Computed values

When Pb$_{2}$AlSbO$_{6}$ (R3, no. 146) is calculated with r²SCAN+rVV10, the E$_{form}$ is -1.96 eV/atom.
When BaZnAl (Pmma) is calculated with r²SCAN+rVV10, the E$_{form}$ is -0.24 eV/atom.
When Mo3Mn2GeN (Fd-3m) is calculated with DFT-LDA, the E$_{form}$ is -0.38 eV/atom.
When the lanthanum antimonide La$_{5}$Sb$_{3}$ (P6$_{3}$/mcm, no. 193) is calculated with GGA-PBE, the E$_{form}$ is -1.01 eV/atom. Experiment gives it a formation enthalpy of -853.7 kJ/mol (300 K, direct-reaction isoperibol calorimetry).
When full-Heusler Li$_{2}$CaSn is calculated with GGA-PBE, the E$_{form}$ is -0.51 eV/atom.
We ran r²SCAN+D4 on ordered AuTe0.5S0.5 (Pmn2_1) and found that its E$_{form}$ is -0.06 eV/atom.
We ran r²SCAN on Li$_{3}$Cu$_{2}$Ag$_{4}$Ga$_{3}$ intermetallic (I4/mmm, no. 139) and found that its E$_{form}$ is -0.19 eV/atom.
We ran r²SCAN+U+rVV10 on V2OBr4 (C2/c) and found that its E$_{form}$ is -1.23 eV/atom.
We ran GGA-PBEsol on La$_{2}$CdSn$_{2}$ intermetallic (P4/m, no. 83) and found that its E$_{form}$ is -0.61 eV/atom.
We ran r²SCAN+U+rVV10 on the manganese bromide MnBr$_{2}$ (R-3m, no. 166) and found that its E$_{form}$ is -1.26 eV/atom. As measured, MnBr2 (hexagonal, P-3m1) has a formation enthalpy of -384.9 kJ/mol (298 K).
When the magnesium iron oxide Mg$_{7}$Fe$_{3}$O$_{10}$ (C2/m, no. 12) is calculated with r²SCAN+U, the E$_{form}$ is -2.53 eV/atom.
When La$_{5}$Sb$_{2}$As$_{2}$Te (P6$_{3}$/mmc, no. 194) (ISPIN = 1) is calculated with r²SCAN, the E$_{form}$ is -1.72 eV/atom.
We ran r²SCAN on Li$_{3}$Bi intermetallic (P3m1, no. 156) and found that its E$_{form}$ is -0.61 eV/atom. Experiment gives Li3Bi (Fm-3m) a formation enthalpy of -55.5 kcal/mol, or -0.602 eV/atom (298 K).
We ran r²SCAN on Cu$_{2}$O(PO$_{4}$) (C2/c, no. 15) and found that its E$_{form}$ is -1.39 eV/atom.
We ran r²SCAN+U on the zinc iron ruthenium oxide Zn$_{2}$FeRuO$_{6}$ (R3, no. 146) and found that its E$_{form}$ is -1.49 eV/atom.
When AcSn2Br7 (P21) is calculated with r²SCAN+rVV10, the E$_{form}$ is -1.43 eV/atom.
We ran r²SCAN+rVV10 on Eu2SeCl2 (P-3m1) and found that its E$_{form}$ is -2.59 eV/atom.
When the chromium nitride CrN (P6$_{3}$/mmc, no. 194) is calculated with GGA-PBE, the E$_{form}$ is -0.51 eV/atom. Experiment gives CrN (Fm-3m) a formation enthalpy of -123 kJ/mol (298 K).
When the hafnium osmium boride HfOsB (P-62m, no. 189) is calculated with r²SCAN, the E$_{form}$ is -0.76 eV/atom.
We ran GGA-PBE on TbAuIn intermetallic (P-62m, no. 189) and found that its E$_{form}$ is -0.76 eV/atom.
When the rubidium scandium chromium fluoride RbScCrF$_{6}$ (P4mm, no. 99) is calculated with r²SCAN+U, the E$_{form}$ is -3.47 eV/atom.
We ran GGA-PBEsol on Cs3CoS3 (Cmcm) and found that its E$_{form}$ is -0.80 eV/atom.
We ran r²SCAN on RuAs$_{2}$Te (P-1, no. 2) and found that its E$_{form}$ is -0.31 eV/atom.
We ran r²SCAN on Gd$_{2}$Pt intermetallic (Pnma, no. 62) and found that its E$_{form}$ is -0.92 eV/atom.